Calculated properties

When tetragonal Ta4Hf4TeSe3 (space group I4mm, tetragonal) is calculated with HSE06+D3(BJ), the energy of formation is -0.8 eV/atom.

We ran LAK on rhombohedral ZrY2CaO6 (space group R3, rhombohedral) (remark: doubtful: it includes the strain energy of another functional's geometry) and found that its energy of formation is -3.8 eV/atom.

When tetragonal Au2SrBaS2Br2 (space group P4mm, tetragonal) is calculated with PET-MAD-S 1.6 (machine-learned potential), the energy of formation is -1.4 eV/atom.

We ran SevenNet-l3i5 (machine-learned potential) on orthorhombic CuCo3 (space group Pmmn, orthorhombic) and found that its energy of formation is 0.1 eV/atom.

We ran SevenNet-l3i5+D3(BJ) (machine-learned potential) on monoclinic C3H5AuFAs (space group P21/m, monoclinic) and found that its energy of formation is 0.0 eV/atom.

We ran HSE06 on ZrTaSi (space group P-62m) and found that its energy of formation is -0.7 eV/atom.

We ran mBEEF on CuSO4 (space group C2/c) and found that its energy of formation is -1.4 eV/atom. Experiment gives CuSO4 (chalcocyanite, Pnma) a formation enthalpy of -184.36 kcal/mol.

When monoclinic Sn2C7Si (space group Cm, monoclinic) is calculated with N12 (remark: doubtful: it includes the strain energy of another functional's geometry), the energy of formation is 0.9 eV/atom.

We ran RPA@r2SCAN on tetragonal Bi2O2Se (space group I4/mmm, tetragonal) and found that its energy of formation is -1.1 eV/atom. Experiment gives Bi2O2Se (I4/mmm) a formation enthalpy of -438 kJ/mol (give or take 0.035, at 298 K, from decomposition pressures).

When rhombohedral ZnAg2Sc4Mg (space group R-3m, rhombohedral) is calculated with HSE06, the energy of formation is -0.2 eV/atom.

When tetragonal Pt5NiCr2 (space group I4/mmm, tetragonal) is calculated with LDA (remark: doubtful: it includes the strain energy of another functional's geometry), the energy of formation is -0.1 eV/atom.

When hexagonal PtLa2As2 (space group P63/mmc, hexagonal) is calculated with PBEsol, the energy of formation is -1.4 eV/atom.

When monoclinic VNiO4 (space group P2/c, monoclinic) is calculated with BLYP (remark: doubtful: it includes the strain energy of another functional's geometry), the energy of formation is -1.8 eV/atom.

We ran SevenNet-l3i5 (machine-learned potential) on trigonal ZnCa2O3 (space group P-3m1, trigonal) and found that its energy of formation is -2.4 eV/atom.

We ran AM05 on orthorhombic CoMoGe (space group Pnma, orthorhombic) (remark: doubtful: it includes the strain energy of another functional's geometry) and found that its energy of formation is -0.2 eV/atom.

We ran HSE06 on tetragonal PdCa2H4 (space group I4/mmm, tetragonal) (remark: doubtful: it includes the strain energy of another functional's geometry) and found that its energy of formation is -0.6 eV/atom.

When cubic NiMnFe2 (space group Fm-3m, cubic) is calculated with r²SCAN, the energy of formation is 0.1 eV/atom.

When rhombohedral Zn3Cd2Se3Te2 (space group R3m, rhombohedral) is calculated with HSE06, the energy of formation is -0.7 eV/atom.

We ran HSE06 on Zr4CuNi (space group I422) and found that its energy of formation is -0.2 eV/atom.

We ran PET-OMAD-S+D3(BJ) (machine-learned potential) on hexagonal B2Cl3I3 (space group P-6, hexagonal) and found that its energy of formation is -0.7 eV/atom.

We ran AM05 on rhombohedral HfMg2PO6 (space group R3, rhombohedral) (remark: doubtful: it includes the strain energy of another functional's geometry) and found that its energy of formation is -2.5 eV/atom.

We ran mBEEF on cubic CuCo4Ti (space group F-43m, cubic) (remark: doubtful) and found that its energy of formation is -0.1 eV/atom.

We ran PET-OMat-S (machine-learned potential) on hexagonal MgCN2 (space group P63/mmc, hexagonal) and found that its energy of formation is -0.7 eV/atom. In experiments on MgCN2 (R-3m), the formation enthalpy is -60.3 kcal/mol, or -0.654 eV/atom (298 K).

We ran PBEsol on Pb3TaZr2O9 (space group P-3m1) and found that its energy of formation is -2.4 eV/atom.

When trigonal SnC (space group P3m1, trigonal) is calculated with HSE06, the energy of formation is 0.8 eV/atom.

We ran HSE06 on orthorhombic Ga8P7As (space group Fmm2, orthorhombic) (remark: doubtful: it includes the strain energy of another functional's geometry) and found that its energy of formation is -0.5 eV/atom.

When trigonal Lu2O2Se (space group P-3m1, trigonal) is calculated with PBEsol, the energy of formation is -3.1 eV/atom.

When Ba3SnO5 (space group P-43m) is calculated with OFR2, the energy of formation is -2.4 eV/atom.

When AsS (space group C2/c) is calculated with SCAN+rVV10, the energy of formation is -0.2 eV/atom. When it is measured, the formation enthalpy is -31 kJ/mol (β, 298.15 K).

When orthorhombic CdSiO3 (space group Pmma, orthorhombic) is calculated with r2SCAN+rVV10, the energy of formation is -2.2 eV/atom. Measurements on CdSiO3 (phase not stated) find a formation enthalpy of -1189 kJ/mol, or -2.465 eV/atom (298 K).

When orthorhombic NiVTiSi3 (space group Amm2, orthorhombic) is calculated with MACE-MPA-0 (machine-learned potential), the energy of formation is -0.5 eV/atom.

We ran BEEF-vdW on tetragonal GaCoFe (space group I4mm, tetragonal) and found that its energy of formation is -0.1 eV/atom.